{"compound": "alpha-AgGaO2", "space_group": "R-3m", "system": "at 2.5 GPa", "measured": "AgGaO2 (Pna21) at ambient pressure: volume = 13.59 Å³/atom (293 K, diffraction)", "method": "DFT-PBEsol", "volume [Å³/atom]": 11.8}
{"compound": "ordered Ge0.25Si0.75", "space_group": "#160", "system": "under biaxial strain of -1.6% in the (0001) plane", "method": "DFT-PBEsol", "energy relative to the unstrained structure [meV per atom]": 7.037, "average in-plane stress (tensile positive) [GPa]": -3.490}
{"compound": "SnHf3Se5Te3", "space_group": "#156", "method": "MS2", "calculated band gap [eV]": 0.00}
{"compound": "CdPb6STe6", "space_group": "#160", "system": "under biaxial strain of +0.75% in the (0001) plane", "method": "DFT (r2SCAN)", "energy relative to the unstrained structure [meV per atom]": 0.750, "average in-plane stress (tensile positive) [GPa]": 0.488}
{"compound": "AlRu3Ti4", "space_group": "#123", "method": "DFT (r2SCAN)", "volume [Å³/atom]": 14.8}
{"compound": "ZnAgPdSc", "space_group": "#216", "method": "MACE-MPA-0 (machine-learned potential)", "E_form [eV/atom]": -0.49}
{"compound": "Al8NP7", "space_group": "P-4m2", "system": "at 3 GPa", "method": "PET-MAD-S 1.6 (machine-learned potential)", "volume [Å³/atom]": 18.4}
{"compound": "GaZnTiMg", "space_group": "#47", "method": "r2SCAN+D3(BJ)-ATM", "E_form [eV/atom]": -0.30}